Simulation summary

* Ti2MoPd [Fm-3m]: LDA cell volume per atom 14.7 Å3/atom
* YTi2Rh3 [P4/mmm]: LDA cell volume per atom 15.7 Å3/atom
* Ruddlesden-Popper Sr2TiO4 [I4/mmm], +1% biaxial strain in the (110) plane: PET-OMAD-S (machine-learned potential) cell volume per atom 13.5 Å3/atom; vs measured: unstrained Sr2TiO4 (I4/mmm): volume = 13.58 Å³/atom (diffraction)
* LiInSSe [I2_12_12_1], +1.5% uniaxial strain parallel to [100]: PBEsol cell volume per atom 24.1 Å3/atom
* CuAuV2O6 [R3]: r2SCAN (remark: doubtful: it relaxed to a cell whose proportions differ from the given one's by over 8%) cell volume per atom 11.0 Å3/atom
* tetragonal rutile tin dioxide, +2.4% uniaxial strain parallel to [100]: rigid-ion Morse (force field) cell volume per atom 12.1 Å3/atom; vs measured: unstrained SnO2 (P42/mnm): volume = 11.91 Å³/atom (diffraction)
* In2GaBSb2P2 [Pmm2]: r2SCAN+SOC cell volume per atom 24.3 Å3/atom
* NaAsSe2 [R-3m]: mBEEF cell volume per atom 22.8 Å3/atom; vs measured: NaAsSe2 (Pc): volume = 25.47 Å³/atom (100 K, diffraction)
* NiRhF6 [R-3], (0001) biaxial strain, ε = -2.4%: PBEsol cell volume per atom 11.4 Å3/atom
* PtSbTe [Pmn2_1]: AM05 cell volume per atom 24.4 Å3/atom
* Na3LiSr2O4 [Cm], (100) biaxial strain, ε = +2%: PBEsol cell volume per atom 14.8 Å3/atom
* Cu2GeSeTe2 [Cmc2_1]: r2SCAN+rVV10 cell volume per atom 24.6 Å3/atom
* YOs [P6_3/mmc]: MACE-MPA-0 (machine-learned potential) cell volume per atom 23.9 Å3/atom
* W2TiC3 [Cm]: PET-OMat-S (machine-learned potential) cell volume per atom 10.5 Å3/atom
* Zr2GaSi2 [C2/c]: PBEsol cell volume per atom 16.6 Å3/atom
* L12 TiZn3 [Pm-3m]: PET-OMAD-S (machine-learned potential) cell volume per atom 14.3 Å3/atom; vs measured: volume = 15.20 Å³/atom (diffraction)